First-principles data

Compound & Symmetry & Case & Functional & Remark & Result & measured \\
\hline
Sn$_3$GeSe$_4$ & Pm$\bar{3}$m, no. 221 & - & rev-vdW-DF2 & - & density 5.927 g/cm³; mean distance to the nearest neighbour 2.965 Å; lattice constant a 5.931 Å; mean distance from Sn to its 6 nearest neighbours 2.965 Å; mean distance from Ge to its 6 nearest neighbours 2.965 Å & - \\
MgGeO$_3$ ilmenite & - & - & DFT (LDA) & - & volume 10 Å³ per atom & volume = 9.67 Å³/atom (diffraction) \\
mohite (Cu$_2$SnS$_3$) & - & (010) face, film 17.4 angstroms in thickness & PBE+D3(BJ) & - & electron affinity 4.9 eV & - \\
NaGdSSe & R3m & (11-20) surface, 8.1 Å film & DFT-PBEsol & - & largest spin moment on one atom 6.781 μB & - \\
CoFe & P$\bar{6}$m2, no. 187 & - & DFT-PBE & doubtful & formation energy 0.2 eV per atom & - \\
WNbTe4 & - & sheet & r2SCAN+D3(BJ) & - & density of states within about 0.4 eV of the Fermi level 0.531 states/eV per atom & - \\
Ti$_4$CN & C2/m, no. 12 & (100) face, film 13.4 angstroms in thickness & DFT (LDA) & - & work function 4.0 eV & - \\
ZrTiSi$_4$ & Amm2, no. 38 & (010) face, film 7.2 angstroms in thickness & DFT-PBEsol & - & work function 4.4 eV & - \\
BiSb$_3$STe$_2$Se$_3$ & Cm, no. 8 & - & r2SCAN+D3(BJ) & doubtful: it includes the strain energy of another functional's geometry & energy of mixing from BiSb3STe5 and BiSb3SSe5 in the Cm structure 21.34 meV/atom & - \\
Ba2Zr2N3F3 & P-4m2 & - & HSE06@PBE & - & calculated widest gap near the Fermi level 3.158 eV; calculated gap between filled and empty levels 3.158 eV & - \\
Zr$_3$Si$_3$N$_8$ & R3, no. 146 & neutral Zr-site vacancy (V$_{\mathrm{Zr}}$), 28-atom supercell, referenced to the pure elements & DFT-PBE & doubtful: it includes the strain energy of another functional's geometry & formation energy 10.4 eV & - \\
NaYF$_4$ & R$\bar{3}$m, no. 166 & Ti replacing Y (Ti$_{\mathrm{Y}}$), site fraction 1/4 & MACE-MPA-0 (machine-learned potential) & - & substitution energy 3.4 eV & - \\
TaTiSi$_2$ & Cmmm, no. 65 & (100) face, film 10.7 angstroms in thickness & DFT-PBE & - & surface energy 2.0 J/m² & - \\
MgCdZr$_2$Ni$_4$In$_2$ & Amm2, no. 38 & - & DFT-PBE & doubtful: it includes the strain energy of another functional's geometry & formation energy -0.3 eV per atom & - \\
SnP$_2$S$_6$ & R3, no. 146 & freestanding sheet, 2-layer stack & PBE+D3(BJ) & - & electron affinity 4.9 eV & - \\
TaNbO$_5$ & Pmn2$_1$, no. 31 & N replacing O (N$_{\mathrm{O}}$) (next to 2 Ta), x_N = 5% & RPBE & - & calculated widest gap near the Fermi level 0.357 eV; calculated gap between filled and empty levels 0.000 eV & - \\
IrPtGe$_2$ & Pmn2$_1$, no. 31 & (100) face, film 3.7 angstroms in thickness & DFT-r2SCAN & - & mean distance to the nearest neighbour 2.466 Å; distance between the film's outermost nuclei 2.629 Å; shortest distance between two atoms 2.466 Å & - \\
rhombohedral ordered In$_{0.5}$Ga$_{0.5}$AlO$_3$ & R3 & - & DFT-PBEsol & - & mean electronic relative permittivity 3.994; long-wavelength refractive index (mean over directions) 1.998; birefringence (extraordinary less ordinary index) -0.048 & - \\
Fe2CoO3 & - & (001) film, about 13 Å thick, with Ni for the outermost Fe & DFT-PBEsol & - & magnetic moment 1.4 μB per atom & - \\
ZrSn$_2$S$_6$ & - & freestanding sheet & PET-MAD-S 1.6+D3(BJ) (machine-learned potential) & - & mean in-plane Young's modulus of the sheet 63.48 N/m & - \\
Cd2SeSO8 & Pm & Ag substituting for Cd (site 2 of 2), 1 in 4 & MACE-MPA-0+D3(BJ) (machine-learned potential) & - & substitution energy 3.1 eV & - \\
TiTaSi$_4$ & Amm2, no. 38 & - & DFT-PBE & - & density of states within about 0.4 eV of the Fermi level 0.406 states/eV per atom & - \\
Nb2SSe3 & - & sheet & WC & doubtful & density of states within about 0.4 eV of the Fermi level 0.670 states/eV per atom & - \\
Ga$_2$Al$_3$AsSb$_4$ & R3m, no. 160 & - & PBEsol+D3 & - & calculated smallest direct gap 0.332 eV & - \\